Calculated properties

* B3V (R-3m, no. 166), -0.8% uniaxial strain along [1-100]: PET-MAD-S 1.6 (machine-learned potential) average volume per atom 8 Å^3/atom
* Cu2Pt3Ti (Cmmm, no. 65): HISS+SOC average volume per atom 14 Å^3/atom
* GeLaNi2 (Cmcm, no. 63), -0.8% biaxial strain in the (001) plane: CHGNet 0.3.0 (machine-learned potential) average volume per atom 18 Å^3/atom
* PbHg4SSe4 (R3m): DFT (r2SCAN) average volume per atom 24 Å^3/atom
* C6H17AsN2O5 (P-1, no. 2): MACE-MPA-0+D3(BJ) (machine-learned potential) average volume per atom 9 Å^3/atom; vs experimental value: volume 8.40 Å³/atom (120 K, diffraction)
* CdO3Sr2 (Immm, no. 71): MACE-MPA-0 (machine-learned potential) average volume per atom 16 Å^3/atom
* SSc4Se4Te (C2/m, no. 12): rev-vdW-DF2 average volume per atom 24 Å^3/atom
* As3PPu4 (Pm-3m, no. 221): DFT (r2SCAN) average volume per atom 25 Å^3/atom
* In3Mn2Y3 (P-62m, no. 189): HISS (remark: doubtful) average volume per atom 25 Å^3/atom
* MoNbC2 (P-6m2), at 5 GPa: MACE-MPA-0 (machine-learned potential) (remark: doubtful: it relaxed to a cell whose proportions differ from the given one's by over 8%) average volume per atom 11 Å^3/atom
* MgNi4Zn3 (P4/mmm, no. 123): DFT-PBEsol average volume per atom 12 Å^3/atom
* Hf2Nb2WC5 (R3m), +1.6% biaxial strain in the (0001) plane: hybrid DFT (HSE06) average volume per atom 12 Å^3/atom
* MoS2 (P-6m2, no. 187), -1.5% biaxial strain in the (0001) plane: HSE06+D3 average volume per atom 18 Å^3/atom; vs experimental value: unstrained MoS2 (R3m): volume 17.73 Å³/atom (diffraction)
* CsK3S2 (P-4m2): vdW-DF-C09 average volume per atom 35 Å^3/atom
* BeNa2P2Pb (P3m1, no. 156), -2% biaxial strain in the (0001) plane: PET-OMAD-S (machine-learned potential) average volume per atom 21 Å^3/atom
* O3SSr (P21/m, no. 11): DFT (LDA) average volume per atom 13 Å^3/atom